Computed values

Formula  Space group  Case  expt.  Method  Result
BaAg2BiAs  P4/nmm  -  -  DFT (PBEsol)  lattice parameter along the a axis 4.683 Å; c-axis length 11.51 Å; mass per unit volume 8.378 g/cm^3; average nearest-neighbor distance 2.844 Å; shortest nearest-neighbor distance 2.538 Å
Hf5Te4  No. 87  -  -  r2SCAN meta-GGA  lattice parameter along the a axis 10.72 Å; c-axis length 3.789 Å
Sr3SeTe2  No. 71  -  -  HSE06 hybrid DFT  lattice parameter along the a axis 4.621 Å; lattice constant b 6.576 Å; c-axis length 13.93 Å; mass per unit volume 4.685 g/cm^3; average nearest-neighbor distance 3.232 Å; shortest nearest-neighbor distance 3.173 Å
LaTlSeTe  R3m  -  -  HSE06 hybrid DFT  lattice parameter along the a axis 4.534 Å; c-axis length 23.81 Å
Zn7Cu2La3  No. 12  palladium incorporated on the copper sublattice, 1 in 6  -  DFT (PBEsol)  lattice parameter along the a axis 9.385 Å; lattice constant b 5.419 Å; c-axis length 9.199 Å; average distance from the dopant site to its 6 nearest neighbors 2.600 Å; lattice volume change on a per-atom basis 0.540 %
Bi2Se3O10  C2/c  As substituting for Se (3-fold site), 1 in 6  -  HSE06 hybrid DFT  lattice parameter along the a axis 16.12 Å; lattice constant b 7.773 Å; c-axis length 8.119 Å; average distance from the dopant site to its 3 nearest neighbors 1.708 Å; lattice volume change on a per-atom basis 0.594 %
Pt2YB  No. 153  palladium incorporated on the platinum sublattice, 1 in 18  -  r2SCAN meta-GGA  lattice parameter along the a axis 5.325 Å; c-axis length 7.955 Å; average distance from the dopant site to its 2 nearest neighbors 2.113 Å; lattice volume change on a per-atom basis -0.014 %
SnCd2Se4  No. 82  -  -  HSE06 hybrid DFT  lattice parameter along the a axis 5.868 Å; c-axis length 11.90 Å; mass per unit volume 5.343 g/cm^3; average nearest-neighbor distance 2.581 Å; average distance from Se to its 3 nearest neighbors 2.631 Å
Sn3SbBi3  P-1  Al substituting for Sn (site 2 of 3), 16.7% Al  -  r2SCAN meta-GGA  lattice parameter along the a axis 7.024 Å; lattice constant b 6.961 Å; c-axis length 9.329 Å; average distance from the dopant site to its 6 nearest neighbors 2.974 Å; lattice volume change on a per-atom basis -2.258 %
Mn2MgP2O8F2  No. 2  silicon incorporated on the phosphorus sublattice, 1 in 4  -  HSE06 hybrid DFT  lattice parameter along the a axis 5.097 Å; lattice constant b 5.344 Å; c-axis length 7.117 Å; average distance from the dopant site to its 4 nearest neighbors 1.626 Å; lattice volume change on a per-atom basis -1.639 %
AlPtRuTi  No. 99  zirconium incorporated on the titanium sublattice, 1 in 8  -  DFT (PBEsol)  lattice parameter along the a axis 3.146 Å; c-axis length 5.837 Å; average distance from the dopant site to its 14 nearest neighbors 2.884 Å; lattice volume change on a per-atom basis 1.373 %
Ni2SrAs2O8  No. 148  chlorine incorporated on the oxygen sublattice (4-fold site), 1 in 32  -  r2SCAN meta-GGA  lattice parameter along the a axis 4.938 Å; c-axis length 23.39 Å; mean nearest-neighbor distance d_NN of the dopant site 2.555 Å; lattice volume change on a per-atom basis 5.225 %
GaP  -  bismuth incorporated on the phosphorus sublattice, 1 in 16  -  r2SCAN meta-GGA  lattice parameter along the a axis 5.503 Å; average distance from the dopant site to its 4 nearest neighbors 2.618 Å; lattice volume change on a per-atom basis 2.881 %
Cd8S2Se5Te  Cm  -  -  HSE06 hybrid DFT  lattice parameter along the a axis 29.27 Å; lattice constant b 4.338 Å; c-axis length 7.518 Å
Ti5C3P2  R-3m  B substituting for C (site 1 of 2), 1 in 12  -  r2SCAN meta-GGA  lattice parameter along the a axis 3.181 Å; c-axis length 41.66 Å; average distance from the dopant site to its 6 nearest neighbors 2.214 Å; lattice volume change on a per-atom basis 0.630 %
tetragonal SrTiO3  I4/mcm  Ba substituting for Sr, 1 in 8  -  DFT (PBEsol)  lattice parameter along the a axis 5.511 Å; c-axis length 7.814 Å; average distance from the dopant site to its 12 nearest neighbors 2.792 Å; lattice volume change on a per-atom basis 0.925 %
CrNb4Si3  -  (101)-oriented slab, about 9 Å thick  -  DFT (PBEsol)  lattice parameter along the a axis 7.376 Å; lattice constant b 7.376 Å; average nearest-neighbor distance 2.487 Å; geometric thickness (center to center of the outermost atoms) 7.408 Å
nine-layer rhombohedral RuBaO3  -  -  a = 5.755, c = 21.621 Å (diffraction)  r2SCAN meta-GGA  lattice parameter along the a axis 5.754 Å; c-axis length 21.58 Å; mass per unit volume 6.919 g/cm^3; average nearest-neighbor distance 2.169 Å; average distance from Ba to its 12 nearest neighbors 2.920 Å
AlGaN2  No. 160  -  -  r2SCAN meta-GGA  lattice parameter along the a axis 6.271 Å; c-axis length 30.73 Å
V2Mg2O7  No. 12  -  -  HSE06 hybrid DFT  lattice parameter along the a axis 6.422 Å; lattice constant b 8.598 Å; c-axis length 4.923 Å
A15 PtMo3  No. 223  palladium incorporated on the molybdenum sublattice, 2.08% Pd  -  r2SCAN meta-GGA  lattice parameter along the a axis 4.985 Å; average distance from the dopant site to its 14 nearest neighbors 2.892 Å; lattice volume change on a per-atom basis 0.069 %
La2GeS5  Pbam  -  La2GeS5 (monoclinic, P21/c): density 4.45 g/cm³  r2SCAN meta-GGA  lattice parameter along the a axis 8.014 Å; lattice constant b 11.08 Å; c-axis length 3.937 Å; mass per unit volume 4.851 g/cm^3; average nearest-neighbor distance 2.596 Å; shortest nearest-neighbor distance 2.401 Å
Sr2NH  No. 166  -  -  HSE06 hybrid DFT  lattice parameter along the a axis 3.800 Å; c-axis length 18.98 Å; mass per unit volume 3.994 g/cm^3; average nearest-neighbor distance 2.644 Å; shortest nearest-neighbor distance 2.577 Å
MgHfPd2  Fm-3m  -  -  r2SCAN meta-GGA  lattice parameter along the a axis 6.475 Å
HgCdMg2Te4  No. 38  -  -  r2SCAN meta-GGA  lattice parameter along the a axis 4.622 Å; lattice constant b 9.237 Å; c-axis length 12.95 Å
SiSe2  No. 14  lead incorporated on the silicon sublattice (site 2 of 2), 1 in 8  -  r2SCAN+rVV10  lattice parameter along the a axis 6.283 Å; lattice constant b 17.26 Å; c-axis length 6.267 Å; average distance from the dopant site to its 4 nearest neighbors 2.647 Å; lattice volume change on a per-atom basis 3.162 %
MgLiCl2Br  No. 11  -  -  HSE06 hybrid DFT  lattice parameter along the a axis 6.556 Å; lattice constant b 3.813 Å; c-axis length 9.502 Å; mass per unit volume 2.632 g/cm^3; average nearest-neighbor distance 2.483 Å; β (conventional cell) 104.8 deg
GeSb4Se7  No. 164  tellurium incorporated on the selenium sublattice (site 3 of 4), 1 in 28  -  r2SCAN+rVV10  lattice parameter along the a axis 4.030 Å; c-axis length 22.66 Å; average distance from the dopant site to its 3 nearest neighbors 2.968 Å; lattice volume change on a per-atom basis 1.248 %
Hf3ZrC2N2  P4mm  -  -  DFT (PBEsol)  lattice parameter along the a axis 3.225 Å; c-axis length 9.156 Å
Ga6NP2As3  No. 6  aluminum incorporated on the gallium sublattice (site 6 of 6), 1 in 12  -  r2SCAN meta-GGA  lattice parameter along the a axis 6.630 Å; lattice constant b 3.832 Å; c-axis length 9.343 Å; average distance from the dopant site to its 4 nearest neighbors 2.369 Å; lattice volume change on a per-atom basis 0.124 %
rhombohedral FeLaO3  -  calcium incorporated on the lanthanum sublattice, 12.5% Ca  -  r2SCAN meta-GGA  lattice parameter along the a axis 5.571 Å; c-axis length 13.38 Å; average distance from the dopant site to its 9 nearest neighbors 2.675 Å; lattice volume change on a per-atom basis -1.808 %
SnGe3Si6  No. 44  -  -  r2SCAN meta-GGA  lattice parameter along the a axis 3.967 Å; lattice constant b 3.967 Å; c-axis length 28.14 Å